Calculated properties

formula & space group & system & theory & remark & result & experiment \\
\hline
SnTiTe$_4$ & I-4, No. 82 & - & r²SCAN & doubtful: the gap is so narrow that the bands may be inverted & electron band mass 0.51 m_0 & - \\
N₃Nb₃PTa & Cm & - & DFT-LDA & - & formation energy -1.4 eV/atom & - \\
chalcopyrite CuBS$_2$ & - & - & r²SCAN & - & V/N 14 A^3/atom & - \\
Ba$_4$O$_3$ & P-43m, No. 215 & +3.6% biaxial strain parallel to (111), zero out-of-plane strain & GGA-PBEsol & doubtful: the gap is so narrow that the bands may be crossed or inverted & calculated band gap E$_g$ 0.0 eV & - \\
ordered GaP$_{0.2}$As$_{0.8}$ & I-4m2, No. 119 & - & TM & - & formation energy -0.3 eV/atom & - \\
GeO$_2$ & Pna2$_1$, No. 33 & -1% [100] uniaxial strain & GGA-PBEsol & - & lowest zone-center optical phonon frequency (negative if imaginary) 84.23 1/cm; average electronic part of the relative permittivity 2.895; long-wavelength refractive index n$_∞$ averaged over polarisation directions 1.702 & unstrained GeO2 (P42/mnm): electronic permittivity 4.4 (along c); unstrained GeO2 (amorphous): refractive index 1.607 (at 589 nm) \\
Al$_3$BAs$_3$Sb & P3m1, No. 156 & - & GGA-PBEsol & - & compression modulus 70 GPa & - \\
FeRuO$_3$ & Amm2, No. 38 & - & r²SCAN & not the ground state; doubtful; without LO-TO splitting & highest Γ-point phonon frequency 663 1/cm & - \\
InPd$_5$Sb & P4/mmm, No. 123 & - & PET-OMat-S (machine-learned potential) & - & modulus of rigidity (Hill average) 45.62 GPa; modulus of elasticity (Hill average) 122.8 GPa; elastic stiffness constant C$_{11}$ 172.8 GPa; elastic stiffness constant C$_{12}$ 102.2 GPa; elastic stiffness constant C$_{13}$ 116.8 GPa; elastic stiffness constant C$_{33}$ 174.7 GPa & - \\
Ni$_2$PdPtSi$_2$ & P4mm, No. 99 & - & GGA-PBEsol & - & compression modulus 222 GPa & - \\
ordered Cd$_{0.8}$Hg$_{0.2}$S$_{0.8}$Te$_{0.2}$ & Imm2, No. 44 & +2% (001) biaxial strain & GGA-PBEsol & - & total energy per atom referenced to zero strain 2.897 meV per atom; direction-averaged in-plane stress σ$_{ip}$ (positive for tension) 0.865 GPa & - \\
Hg$_4$Mg$_2$Se$_5$Te & P3m1, No. 156 & - & MS2 & - & calculated band gap E$_g$ 0.0 eV & - \\
ordered In$_{0.25}$Al$_{0.5}$Ga$_{0.25}$Sb & I-4, No. 82 & - & r²SCAN & - & calculated density 4.917 g/cm^3; nearest-neighbor distance averaged over all atoms 2.690 Å; cell length a 6.257 Å; lattice parameter c 12.52 Å; average distance between Al and its 4 nearest neighbours 2.677 Å; average distance between Ga and its 4 nearest neighbours 2.673 Å & - \\
AlKS$_3$ & Cmc2$_1$, No. 36 & with the lattice vectors of KTlS$_3$ & HSE & - & calculated band gap E$_g$ 1.4 eV & - \\
AlSCl & P3m1, No. 156 & +1.5% axial strain along [1-100] at fixed cross-section & r2SCAN+D3(BJ) & - & lowest zone-center optical phonon frequency (negative if imaginary) 79.38 1/cm & - \\
ordered Sn$_{0.125}$Si$_{0.875}$ & Pmm2, No. 25 & pressure: 1.5 GPa & GGA-PBEsol & without LO-TO splitting & highest Γ-point phonon frequency 505 1/cm & - \\
ZrTi$_2$Mg$_2$ & I4/mmm, No. 139 & - & r²SCAN & - & formation energy 0.1 eV/atom & - \\
CuGeAsTe & R3m, No. 160 & - & DFT-LDA & - & V/N 24 A^3/atom & - \\
In5Ga2Sb7 & I-4m2 & - & HSE & doubtful: the gap is so narrow that the bands may be inverted & electron band mass 0.02 m_0 & - \\
Ni3Si2 & R-3m & - & r²SCAN & - & lowest zone-center optical phonon frequency (negative if imaginary) 78.41 1/cm & - \\
Mg2SeS & P4/nmm & 2 + 2 superlattice & DD-RSH-CAM & - & calculated band gap E$_g$ 3.4 eV & - \\
Pd$_2$Pt & P-3m1, No. 164 & +3% biaxial strain parallel to (0001), zero out-of-plane strain & SevenNet-0 (machine-learned potential) & - & lowest zone-center optical phonon frequency (negative if imaginary) 56.20 1/cm & - \\
ordered Cs$_{0.5}$K$_{0.5}$LiSe & P4mm, No. 99 & - & HSE & - & calculated band gap E$_g$ 3.1 eV & - \\
HgNa$_2$Br$_4$ & Cmmm, No. 65 & - & SCAN & - & V/N 29 A^3/atom & - \\